trigonal tellurium in P3_221 (under an applied pressure of 0.5 GPa) was studied in PBE+D3(BJ), where its cell volume per atom equals 31.6 Å^3/atom. As measured, Te (P3221) at ambient pressure has a volume of 33.77 Å³/atom (diffraction).

Hf3S4Se2 in P-3m1 was studied in PBE+D3(BJ), where its cell volume per atom equals 22.5 Å^3/atom.

Within CHGNet 0.3.0 (machine-learned potential), TaSb2VO10 in Amm2 (remark: without LO-TO splitting) is found to have a top zone-centre optical mode of 881 1/cm.

SnTiBa2O6 in P4/mmm ((001)-plane biaxial strain: -1%) was studied in PBEsol, where its strain along the (001) plane normal equals 0.681 %.

Within SevenNet-0 (machine-learned potential), Ni9Fe2Mn in P-3m1 (remark: without LO-TO splitting) is found to have a top zone-centre optical mode of 292 1/cm.

Within PBE+U, Ga3NiKO6 in P-1 is found to have a cell volume per atom of 17.4 Å^3/atom.

La2YLuO6 in Pm was studied in PBE (remark: doubtful), where its mh* (harmonic average over directions) equals 7.537 m_e.

BaSnO2 in P4mm was studied in PET-OMat-S (machine-learned potential), where its cell volume per atom equals 19.4 Å^3/atom.

Within PBE, Sb2RuAlO6 in C2/m is found to have a D(E) averaged from about 0.2 eV below to about 0.2 eV above EF of 0.349 states/eV per atom, a degree of spin polarisation around EF of -20.05 % and a max. atomic spin moment ms of 0.398 μ_B.

AlB5P6 in P-62m (at 2 GPa) was studied in PBE+D4 (remark: doubtful), where its D(E) averaged from about 0.4 eV below to about 0.4 eV above EF equals 0.082 states/eV per atom.

Within PET-MAD-S 1.6 (machine-learned potential), alpha-germanium telluride in R3m ((0001)-plane biaxial strain: +1.6%) is found to have a minimum optical phonon frequency ω_min at the Γ point (imaginary modes negative) of 94.86 1/cm.

GaBAsSb in R3m was studied in PBEsol, where its D(E) averaged from about 0.2 eV below to about 0.2 eV above EF equals 0.360 states/eV per atom and its mean Fermi velocity ⟨vF⟩ equals 8.942 10⁵ m/s.